Computed values

formula  symmetry  system  method  remark  result  experiment
Rb3TbF6  I4/mmm  -  r2SCAN  -  ε∞ (r2SCAN) 1.88  -
PbHfO3 (lead hafnate)  R3c  -  r²SCAN, of the electrons alone, at long wavelengths  -  refractive index (RI) 2.329; birefringence Δn 0.037  -
CsCuHfSe3  Cmcm  -  HSEsol  -  calculated Eg 1.08 eV  band gap = 1.2 eV (powder, diffuse reflectance)
FeNiB2  I41md  -  r2SCAN  -  rigidity modulus 143 GPa; E-modulus 359 GPa  -
LiInTe2  R-3m  -  r²SCAN+rVV10  -  K0 36 GPa  -
ErNbRu2  Fm-3m  -  r2SCAN  4f moments left out  net spin moment 0.00 μB per atom  -
K2ZrO3 (potassium zirconate)  P63/mcm  -  HSE06+D3  -  cell volume per atom 14.7 Å³/atom  K2ZrO3 (Pnma): volume = 18.20 Å³/atom (diffraction)
Sc2HfTaOs4  P4/mmm  -  r2SCAN  -  electron-phonon resistivity at 300 K 3.6 μΩ-cm  -
LaBiTeO6  P212121  temperature: 300  Boltzmann equation in r²SCAN  -  average κL (r2SCAN, 300 K) 1.38 W/m·K; lowest directional κL at 300 K (r2SCAN, phonon BTE) 1.28 W/m·K; r2SCAN Boltzmann-transport lattice thermal conductivity anisotropy (highest/lowest direction) at 300 K 1.13; r2SCAN average phonon linewidth-to-frequency ratio at 300 K 3.0 %; ratio of coherence conductivity κc to total lattice thermal conductivity κL at 300 K (BTE with the r2SCAN functional) 29.26 %  -
KBaBi  Pnma  (111) surface  r²SCAN+rVV10  -  γ_surf 0.47 J m⁻²  -
KLu2CuO4  P-3m1  -  r2SCAN  -  E_form -2.79 eV atom⁻¹  -
Zn2PtO4  P4122  -  HSE06  -  calculated minimum vertical gap between the valence and conduction bands 3.53 eV; calculated energy gap including spin-orbit interaction 3.49 eV  -